Formula; Symmetry; Method; Volume [Å³/atom]; experiment
Cu2IrCl6; R-3; optB86b-vdW; 20.8; -
Mg6Ta2CdC; P-3m1, no. 164; DFT-r2SCAN; 19.3; -
trirutile Li2TiF6; -; DFT-r2SCAN; 10.5; volume 10.64 Å³/atom (diffraction)
CaTlIn; P63mc, no. 186; DFT-r2SCAN; 27.8; -
NaCa3Cd4; P4/mmm, no. 123; DFT-r2SCAN; 27.2; -
CoBe12; I4/mmm, no. 139; DFT-PBE; 8.1; -
LiThSb; I4/mmm; DFT-r2SCAN; 26.1; -
Mg11Hg4In3; Fm-3m, no. 225; DFT-r2SCAN; 23.4; -
B1 CsCl; -; rev-vdW-DF2; 41.7; volume 43.24 Å³/atom (diffraction)
Zr2CuZn; Fm-3m, no. 225; DFT-PBEsol; 17.3; -
LiZn4AsSe3; P63mc; HSE06+D3; 20.4; -
KMg2Zn2P3; R-3m, no. 166; DFT-r2SCAN; 21.6; -
TiTaS4; P2/m, no. 10; DFT-r2SCAN; 20.3; -
SrPd2Si2; I4/mmm, no. 139; DFT-r2SCAN; 18.6; -
SrSn2Bi2; P-3m1; DFT-r2SCAN; 36.9; -
Sr4In3Ge4; C2/m, no. 12; DFT-r2SCAN; 27.3; -
Ti2BeAl2; I4/mmm, no. 139; DFT-r2SCAN; 14.8; -
ScTi3As2; I4mm, no. 107; DFT-r2SCAN; 16.8; -
Li7Ba2Au; Amm2, no. 38; DFT-PBEsol; 26.2; -
Zr2AuIn; I4/mmm, no. 139; DFT-PBEsol; 19.9; -
LaCuAsH; P3m1, no. 156; DFT-r2SCAN; 16.6; -
TiRhZn; P4/mmm, no. 123; DFT-PBE; 14.8; -
IrSiS; P21/c; DFT-r2SCAN; 15.9; -
Ba2WO3F4; Cc, no. 9; DFT-r2SCAN; 15.7; volume 15.59 Å³/atom (diffraction)